| crystal | symmetry | case | method | remark | result | lab value |
|---|---|---|---|---|---|---|
| hexagonal In | P6_3/mmc | (0001) slab, 19.4-Å-thick slab | DFT-PBEsol | doubtful: it includes the strain energy of another functional's geometry | surface energy σ 0.41 J m⁻² | In (I4/mmm): mean surface energy = 0.63 J/m² (generally measured just below melting point) |
| rock-salt CdS | Fm-3m | - | DFT (LDA) | - | unit-cell edge length a 5.340 Å | a = 5.464 Å (powder) |
| wurtzite ZnTe | - | neutral tellurium monovacancy (V_Te), Zn-rich limit, 36-atom supercell | DFT-PBE | doubtful: it includes the strain energy of another functional's geometry | E_form 1.78 eV | - |
| beta1-ZnNi | P4/mmm | (110) slab, 7.5-Å-thick slab | DFT (LDA) | - | theoretical E_gap 0.00 eV | - |
| cubic Fe | Fm-3m | - | PET-OMat-S (machine-learned potential) | - | cell volume per atom 10.3 A^3/atom | Fe (Im-3m): volume = 11.84 Å³/atom (diffraction) |
| HfZr2TiO8 | Cmmm | P substituting for O (next to 1 Hf and 2 Zr), 1 in 16 | SCAN | - | M_tot per cell 1 Bohr magnetons; largest atomic spin magnetic moment 0.338 Bohr magnetons | - |
| triclinic In5AlP2As3Sb | P1 | - | PET-MAD-S 1.6 (machine-learned potential) | - | cell volume per atom 27.5 A^3/atom | - |
| Ge3N4 | - | (0001) film, about 8 Å thick, with As for the outermost N | HSE06@PBE | - | theoretical E_gap 2.02 eV | - |
| monoclinic Al5In | C2/m | (010) slab, 9.1-Å-thick slab | DFT (LDA) | doubtful: it includes the strain energy of another functional's geometry | surface energy σ 1.02 J m⁻² | - |
| MoPO5 | P4/n | - | DFT-PBE | doubtful: it includes the strain energy of another functional's geometry | formation enthalpy -1.92 eV per atom | - |
| ordered GaTe0.25Se0.25S0.5 | - | 2D sheet | MS2 | doubtful | E_vac − E_CBM 3.87 eV | - |
| SrRuO3 | I4/mcm | - | DFT-r2SCAN | - | average DOS within approximately ±0.4 eV of the Fermi level 0.299 states/eV per atom; spin polarisation in the vicinity of the Fermi level -74.24 %; largest atomic spin magnetic moment 1.447 Bohr magnetons | SrRuO3 (Pnma): ordered moment = 1.4 μB (for Ru, at a low temperature, by neutron diffraction, on a powder) |
| orthorhombic PtPdGe2 | Pmc2_1 | - | DFT-PBE | - | average DOS within approximately ±0.4 eV of the Fermi level 0.281 states/eV per atom | - |
| orthorhombic RuWO4 | Cmmm | (010) slab, 3.4-Å-thick slab | PW91 | - | surface energy σ 0.81 J m⁻² | - |
| trigonal ZnBeSe2 | P3m1 | (11-20) slab, 3.9-Å-thick slab | DFT-PBE | - | E_vac − E_CBM 2.94 eV | - |
| orthorhombic PtCeSi2 | Cmcm | (001) slab, 6.4-Å-thick slab | DFT-PBE | - | average nearest-neighbor distance 2.573 Å; z_max − z_min of the slab's atomic positions 4.487 Å; shortest interatomic contact 2.351 Å | - |
| rhombohedral AlAg | R-3m | neutral silver monovacancy (V_Ag), Al-rich limit, 32-atom supercell | MACE-MPA-0 (machine-learned potential) | - | E_form 0.50 eV | - |
| hexagonal ordered NiSb0.5As0.5 | P-6m2 | (11-20) slab, 9.4-Å-thick slab | DFT-r2SCAN | - | theoretical E_gap 0.00 eV | - |
| GaIn5Se6 | - | 2D sheet | DFT-PBEsol | - | formation enthalpy -0.48 eV per atom | - |
| orthorhombic Mo5B2Si | Fmmm | phosphorus-on-boron substitution (P_B), 1 out of 8 | PET-MAD-S 1.6 (machine-learned potential) | - | substitutional energy 0.47 eV | - |
| hcp Co | - | (0001) slab, 17.8-Å-thick slab | WC | doubtful: it includes the strain energy of another functional's geometry | surface energy σ 2.49 J m⁻² | Co (β (HCP), P63/mmc): mean surface energy = 2.1 J/m² |
| trigonal GeSi4C | P3m1 | neutral carbon monovacancy (V_C), cell size N_atoms = 24 | DFT-PBEsol | - | average outward movement of the atoms coordinating the defect site -1.320 Å; maximum displacement of a host atom from its unrelaxed position 1.320 Å | - |
| YKF4 | - | (11-20)-cut slab, thickness t ≈ 8 Å (ordered-cell indices) | DFT-PBE | - | unit-cell edge length a 6.973 Å; b lattice parameter 7.415 Å; average nearest-neighbor distance 2.263 Å; out-of-plane distance between the outermost atoms 6.459 Å | - |
| monoclinic ordered Zr0.5Ti0.5S2 | P2_1/m | (010) slab, 5.5-Å-thick slab | DFT-PBE | - | ionization energy 6.12 eV | - |
| HfTa3C4 | R-3m | P substituting for C (next to 2 Hf and 4 Ta), under +3% of biaxial strain in the (111) plane, 1 in 16 | DFT-PBE | - | unit-cell edge length a 6.574 Å; c-axis length 7.779 Å; average distance from the impurity site to the 6 nearest atoms 2.454 Å; relative change in volume per atom 1.557 % | - |
| PdNi | R-3m | (11-20) surface, 4.0 Å film | DFT-PBE | - | average DOS within approximately ±0.2 eV of the Fermi level 1.792 states/eV per atom; spin polarisation in the vicinity of the Fermi level -73.81 %; largest atomic spin magnetic moment 0.917 Bohr magnetons | - |
| monoclinic ordered W0.5Mo0.5SeTe | Pm | 2D sheet, 1 monolayer | optB88-vdW | doubtful: it includes the strain energy of another functional's geometry | formation enthalpy -0.27 eV per atom | - |
| monoclinic Al4SiO8 | C2/m | neutral interstitial aluminum (Al_i), cell size N_atoms = 26 | mBJ | doubtful | M_tot per cell 1 Bohr magnetons | - |
| fct FePt | - | (110) slab, 3.8-Å-thick slab | DFT-PBE | - | average DOS within approximately ±0.2 eV of the Fermi level 0.944 states/eV per atom; spin polarisation in the vicinity of the Fermi level -56.90 %; largest atomic spin magnetic moment 3.086 Bohr magnetons | - |
| monoclinic Ni2CoMg6 | P2 | - | DFT-PBEsol | - | formation enthalpy -0.06 eV per atom | - |
| B1 TiC | - | (001) slab, 17.2-Å-thick slab | PW91 | - | average DOS within approximately ±0.2 eV of the Fermi level 0.125 states/eV per atom | - |
| hexagonal TiIn2MgN4 | P-6m2 | (11-20) slab, 7.0-Å-thick slab | DFT-PBEsol | - | ionization energy 4.70 eV | - |